DFT results

SnGeSe4, sheet, -2.4% biaxial strain in its plane by PBE (remark: without LO-TO splitting) → ω_max(Γ) 283 cm-1
zinc selenide (ZnSe) (space group P63mc) by LDA → calculated minimum direct band gap 1.273 eV [experiment: ZnSe (F-43m): band gap = 2.7 eV (bulk)]
cubic hafnium oxide by PBE → aggregate shear-wave velocity VS 3.248 km/s, θD^el 487.9 K [experiment: HfO2 (P21/c): Debye temperature = 484 K (polycrystal, from elastic constants, from sonic-resonance elastic moduli)]
ordered Hf0.5Ti0.5N (space group P4/mmm) by PBEsol → mean atomic volume 10.5 Å3/atom
WNbSe4, 2D form, constrained to the NbWS4 lattice by r2SCAN → vacuum work function 5.51 eV
Mo3HfN4 (space group P4/mmm) by MACE-MPA-0 (machine-learned potential) → c11 357.1 GPa, c12 331.1 GPa, c13 214.1 GPa, c33 529.8 GPa, c44 -1128 GPa
CsCaVF7 (space group Cmcm) by PBE+U → enthalpy of formation -3.43 eV/atom
ordered Mo0.5W0.5S2 (space group P-6m2), +2% isotropic strain within the (0001) plane by PET-MAD-S 1.6+D3(BJ) (machine-learned potential) → mean atomic volume 18.5 Å3/atom
InAlBN3 (space group P3m1) by PBE → D_calc 4.997 g/cc, average distance from each atom to its closest neighbor 1.775 Å, unit cell dimension a 3.109 Å, lattice parameter c 15.46 Å, average of the 4 shortest interatomic distances from the In site 2.095 Å
magnesium germanium nitride (MgGeN2) (space group P3m1) by GW (G₀W₀@PBE) → calculated minimum direct band gap 1.336 eV [experiment: MgGeN2 (Pna21): band gap = 4.28 eV (film, optical transmittance)]
copper(III) oxide (Cu2O3) (space group Pn-3m), constrained to the Ag2O3 lattice by LDA → density of states within about 0.2 eV of the Fermi energy 1.042 states/eV per atom, max. atomic spin moment ms 0.000 Bohr magnetons
LiRuF6 (space group R-3) by MACE-MPA-0 (machine-learned potential) → mean atomic volume 14.4 Å3/atom
NiAs-type titanium monoselenide by r2SCAN → mean atomic volume 17.2 Å3/atom [experiment: volume = 17.06 Å³/atom (diffraction)]
NiCo2Fe (space group P4/mmm), under uniaxial strain of -2% in the [100] direction by MEAM (force field) → mean atomic volume 11.2 Å3/atom
Sn2Si2CGe3 (space group R3m) by PET-MAD-S 1.6 (machine-learned potential) → arithmetic mean of the Voigt and Reuss shear moduli 42.05 GPa, modulus of elasticity (Hill average) 105.9 GPa, c11 133.0 GPa, c12 42.73 GPa, c13 37.64 GPa, c33 159.4 GPa
Mg2Ge2N3Cl3 (space group R3) by PBEsol → mean atomic volume 15.1 Å3/atom
Si6C (space group R3m) by Tersoff (force field) → mean atomic volume 16.9 Å3/atom
Sc3AlN4 (space group Pm-3m) by HSE06 → calculated minimum direct band gap 1.472 eV
ordered MgS0.8Te0.2 (space group R3m) by PET-OMAD-S+D3(BJ) (machine-learned potential) (remark: without LO-TO splitting) → ω_max(Γ) 395 cm-1
CuPt3 (space group Pmmm), under uniaxial strain of -1.2% in the [001] direction by PBE → unit cell dimension a 2.768 Å, b 3.934 Å, lattice parameter c 5.417 Å, D_calc 18.26 g/cc, average distance from each atom to its closest neighbor 2.681 Å, shortest Pt–X distance (X in the first shell) 2.653 Å
ordered Hf0.5Ti0.5S2 (space group P-3m1) by SevenNet-l3i5+D3(BJ) (machine-learned potential) → bulk modulus 44 GPa
ordered Hf0.25Ti0.75O2 (space group C2/m), under uniaxial strain of -1.6% in the [001] direction by PBE → conduction-band effective mass 0.95 m0
AlZnLiF6 (space group P312) by PW91 → conduction-band effective mass 0.57 m0
NaTiAs (space group P4/nmm) by PBEsol → density of states within about 0.2 eV of the Fermi energy 0.879 states/eV per atom, arithmetic mean of the Voigt and Reuss shear moduli 19.65 GPa, modulus of elasticity (Hill average) 51.47 GPa, c11 69.06 GPa, c12 35.13 GPa, c13 35.22 GPa
BiInK2I6 (space group Fm-3m), under 3 GPa pressure by AM05 → mean atomic volume 42.3 Å3/atom
Pt2CuAl5 (space group Pm), +1.5% biaxial strain in the (010) plane by PBEsol → density of states within about 0.2 eV of the Fermi energy 0.299 states/eV per atom, strain energy per atom 0.686 meV atom⁻¹, direction-averaged in-plane stress σip (positive for tension) 0.718 GPa
PbSiC2 (space group P63mc) by PBEsol → calculated minimum direct band gap 0.728 eV
Ti2N2O (space group Cmc21) by PBE → unit cell dimension a 10.09 Å, b 6.051 Å, lattice parameter c 5.463 Å, D_calc 2.784 g/cc, average distance from each atom to its closest neighbor 1.857 Å, shortest N–X distance (X in the first shell) 1.907 Å
SnTiPb2O6 (space group I4mm) by revPBE → enthalpy of formation -1.73 eV/atom
cubic BaZrO3 (space group Pm-3m), -1.2% uniaxial strain along [111] by PBEsol → reciprocal of the direction-averaged inverse hole effective mass 1.157 m0, strain energy per atom 1.575 meV atom⁻¹, stress along the uniaxial loading direction (positive for tension) -2.711 GPa
zirconia (ZrO2) (space group Pca21) by rigid-ion Morse (force field) → mean atomic volume 11.4 Å3/atom [experiment: volume = 11.28 Å³/atom (diffraction)]
GeSi2N4 (space group Cc), under uniaxial strain of -1% in the [001] direction by GLLB-SC → calculated electronic band gap 5.29 eV